Computed values

When SrMgZnGa2 (I-4m2) is calculated with DFT (r2SCAN), the calculated energy band gap is 0.00 eV.
We ran HSE12s on the (10-10) surface of V2FePt6 (P-62m) (6.4 Å film) (remark: not the ground state) and found that its calculated energy band gap is 0.00 eV.
We ran DFT (PBEsol) on a (111) film of V (about 8 Å thick, with W for the outermost V) and found that its calculated energy band gap is 0.00 eV.
When the (110) surface plane of Y3Ru2Ni (P4/mmm) (d_slab = 9.5 Å) is calculated with hybrid DFT (HSE06), the calculated energy band gap is 0.00 eV.
We ran hybrid DFT (HSE06) on Ag2TeO3 (P21/c) and found that its calculated energy band gap is 3.11 eV.
We ran DD-r2SCANH on Ca2V2O7 (C2/m) and found that its calculated energy band gap is 6.34 eV. Experiment gives Ca2V2O7 (P-1) a band gap of 2.67 eV (powder, UV-visible absorption edge).
We ran hybrid DFT (HSE06) on ordered Co2Si0.75Ge0.25 (Pm) and found that its calculated energy band gap is 0.00 eV.
We ran hybrid DFT (HSE06) on the (010) surface plane of Ti3In2Se6 (C2/m) (d_slab = 10.6 Å) and found that its calculated energy band gap is 0.00 eV.
When the (101) surface plane of LaNi4Ge2 (I4/mcm) (d_slab = 13.1 Å) is calculated with hybrid DFT (HSE06), the calculated energy band gap is 0.00 eV.
When the (101) surface plane of Ti2Co2Cu (P4/mbm) (d_slab = 10.5 Å) is calculated with hybrid DFT (HSE06), the calculated energy band gap is 0.00 eV.
We ran hybrid DFT (HSE06) on a thin (110)-oriented layer of Au3Sn2Sb (thickness ≈ 13 Å, indices referred to the ordered cell, Ge substituted for the outermost Sn) and found that its calculated energy band gap is 0.00 eV.
When Pt is calculated with hybrid DFT (HSE06), the calculated energy band gap is 0.00 eV. Measurements on it find a band gap of 0 eV (a metal, no gap).
We ran hybrid DFT (HSE06) on the (001) surface plane of NbPt8 (I4/mmm) (d_slab = 7.8 Å) and found that its calculated energy band gap is 0.00 eV.
When Rb2VF5 (Immm) is calculated with DFT (r2SCAN), the calculated energy band gap is 0.80 eV.
When the (010) surface of FeCoSi (Pnma) (7.4 Å film) is calculated with HISS, the calculated energy band gap is 0.00 eV.
When CsClF (I4/mmm) is calculated with hybrid DFT (HSE06), the calculated energy band gap is 4.95 eV.
We ran hybrid DFT (HSE06) on the (110) surface of VPdAu (I4mm) (9.7 Å film) and found that its calculated energy band gap is 0.00 eV.
We ran DFT (PBEsol) on the (100) surface plane of Sc5SiS5 (C2/m) (d_slab = 11.0 Å) and found that its calculated energy band gap is 0.00 eV.
We ran rVV10 on a free-standing 2D crystal of PbZnTe2 (R3m) (layer count 2) and found that its calculated energy band gap is 0.73 eV.
We ran DFT (PBEsol) on a thin (100)-oriented layer of CaNi2Ga2 (thickness ≈ 8 Å, Eu substituted for the outermost Ca) and found that its calculated energy band gap is 0.00 eV.
We ran HSE12s on the (001) surface plane of La4YSe5 (I4/m) (d_slab = 6.0 Å) and found that its calculated energy band gap is 0.00 eV.
When the (010) surface of Co6Ga5Ge (Cmmm) (6.0 Å film) is calculated with HSE03, the calculated energy band gap is 0.00 eV.
We ran HSE12s on the (100) surface plane of Rb2ZnAsH (P21/m) (d_slab = 13.4 Å) and found that its calculated energy band gap is 1.71 eV.
When the (110) surface plane of MnO2 (I4/m) (d_slab = 6.9 Å) is calculated with DFT (r2SCAN) (remark: not the ground state), the calculated energy band gap is 0.25 eV. Experimentally, bulk MnO2 (α, I4/m) has a band gap of 1.3 eV.